Calculated properties

formula; space group; case; method; remark; result; experiment
rock-salt SnTe; Fm-3m; (110) surface, 9.1 Å film; HSE06; -; calculated bandgap energy 1.0 eV; bulk SnTe (NaCl type, Fm-3m): band gap = 0.3 eV
Au5Sn; R32; In substituting for Sn, 1 in 4; LDA; doubtful: it includes the strain energy of another functional's geometry; substitution energy E_sub -0.2 eV; -
cubic Co2Nb; Fd-3m; -; PBEsol; -; unit cell dimension a 6.638 Å; a = 6.74 Å (Cu2Mg type (C15))
hexagonal ordered Ta0.5Nb0.5C; P-6; N substitutional on C (NC) (next to 3 Nb and 2 Ta), 16.7% N; PBE; doubtful: the cell's symmetry or starting geometry may have kept it from a lower structure; electronic DOS in a window of about ±0.4 eV centered on the Fermi energy 0.502 states/eV per atom; -
rhombohedral GaInNSb; R3m; (11-20) facet, 3.9 Å film; PBE; -; electron affinity χ 3.3 eV; -
fluorite-type Al2Cu; -; (110) facet, 4.1 Å film; r2SCAN; -; E_vac − E_F 4.5 eV; -
hexagonal N3Ta2V; P-62m; (10-11) facet, 9.6 Å film; LDA; doubtful: it includes the strain energy of another functional's geometry; surface energy σ 2.8 J/m²; -
gamma-TiCu; P4/nmm; (001) surface, 5.8 Å film; PET-OMat-S (machine-learned potential); -; surface energy σ 2.4 J/m²; -
tetragonal CoFe6Ni2Pd; P4mm; -; MACE-MPA-0 (machine-learned potential); doubtful: it relaxed to a cell whose proportions differ from the given one's by over 8%; "C44 116.6 GPa; Voigt-Reuss-Hill Poisson ratio ν_VRH 0.346"; -
trigonal ordered In0.5Ga0.5P; P3m1; Pb substitutional on In (PbIn) (site 3 of 3), 1 in 9; PBE; -; substitution energy E_sub 1.5 eV; -
cubic Br3GaLa3; Pm-3m; Cl substitutional on Br (ClBr), 1 in 12; PET-OMat-S (machine-learned potential); -; substitution energy E_sub -0.5 eV; -
trigonal C3GeSi3Sn; P3m1; Sb substitutional on Ge (SbGe), 1 in 4; PET-OMat-S (machine-learned potential); -; substitution energy E_sub 1.1 eV; -
rhombohedral GaS; R-3m; 2D sheet, 3 layers; PBE+D4; -; valence band maximum below the vacuum level 5.8 eV; GaS (P63/mmc): ionisation energy = 6.5 eV (ultraviolet photoemission in ultrahigh vacuum)
triclinic AuNaO4Sc2; P-1; -; PBE; -; calculated bandgap energy 2.4 eV; -
rhombohedral ordered Ga0.5Al0.5N; R-3m; (11-20) facet, 7.4 Å film; PBE; -; "mean nearest-neighbour distance 1.994 Å; slab thickness between the outermost nuclei 5.867 Å; separation of the closest pair of atoms 1.934 Å"; -
AlB2-type ScB2; P6/mmm; (11-20) surface, 10.9 Å film; PET-OMat-S (machine-learned potential); -; surface energy σ 2.9 J/m²; -
triclinic Ge4S3Sn4Te9; P1; -; rVV10; -; "ρ 5.151 g/cm^3; mean nearest-neighbour distance 2.576 Å; unit cell dimension a 7.771 Å; lattice parameter b 8.032 Å; unit cell dimension c 10.69 Å; mean nearest-neighbour distance of S 2.289 Å"; -
EuO; -; (110)-oriented slab, about 9 Å thick, with Ce for the outermost Eu; r2SCAN; -; magnetization M 2.5 μB/atom; -
monoclinic NiPtRu2; Cm; (010) facet, 8.0 Å film; r2SCAN; -; electronic DOS in a window of about ±0.2 eV centered on the Fermi energy 1.432 states/eV per atom; -
In3GaSc2N6; Cm; -; WC; doubtful: it includes the strain energy of another functional's geometry; formation energy -0.6 eV/atom; -
LuScSi2O7; C2; Cl substituting for O (site 3 of 4), 1 in 21; PBE; -; "calculated widest DOS gap near the Fermi level E_F 3.930 eV; calculated energy of the lowest unoccupied state relative to the highest occupied state 0.460 eV"; -
orthorhombic N5Sc3Y2; Immm; (010) facet, 7.0 Å film; PBEsol; doubtful: the gap is so narrow that the bands may be crossed or inverted; calculated bandgap energy 0.1 eV; -
monoclinic GeIrPtSi; P21/m; -; PBEsol; -; formation energy -0.6 eV/atom; -
monoclinic BiI2Mn2SbSe4; Cm; -; MACE-MPA-0 (machine-learned potential); -; formation energy -0.5 eV/atom; -
MgSnSb2; R3m; -; MS2; -; electronic DOS in a window of about ±0.4 eV centered on the Fermi energy 0.171 states/eV per atom; -
SnSi2S3O3; P1; -; PBE+D3; -; formation energy -1.4 eV/atom; -
trigonal C2SiV; P3m1; -; rSCAN; -; "electronic DOS in a window of about ±0.4 eV centered on the Fermi energy 0.318 states/eV per atom; electron spin polarization in an energy window around E_F 86.08 %; max. atomic spin moment m_s 0.818 μB"; -
tetragonal InLi3; I4/mmm; (100) facet, 8.4 Å film; PBE; -; surface energy σ 0.6 J/m²; -
orthorhombic Hf3O8Sn; Immm; Bi substitutional on Hf (BiHf) (site 1 of 2), 1 in 6; r2SCAN; doubtful; substitution energy E_sub 9.2 eV; -
CSi3; R3m; (11-20) surface, 10.0 Å film; WC; -; calculated bandgap energy 0.0 eV; -
m-HfO2; -; Bi substitutional on Hf (BiHf), 1 in 8; HSE06@PBE; -; "calculated widest DOS gap near the Fermi level E_F 3.777 eV; calculated energy of the lowest unoccupied state relative to the highest occupied state 0.760 eV; total spin moment m_s of the cell 0.991 μB; max. atomic spin moment m_s 0.181 μB"; undoped HfO2 (monoclinic, P21/c): band gap = 5.7 eV
InGaAl4As6; C222; -; PBEsol; -; "hole effective mass m_h* harmonically averaged over directions 0.181 m_0; Hill shear modulus 37.34 GPa; E_VRH 94.87 GPa; highest Γ-point phonon frequency of the simulation cell 374.1 cm⁻¹; energy of mixing ΔE_mix (reference states: GaAl2As3 and InAl2As3, both in space group I-4m2) 0.523 meV/atom; Voigt-Reuss-Hill Poisson ratio ν_VRH 0.270"; -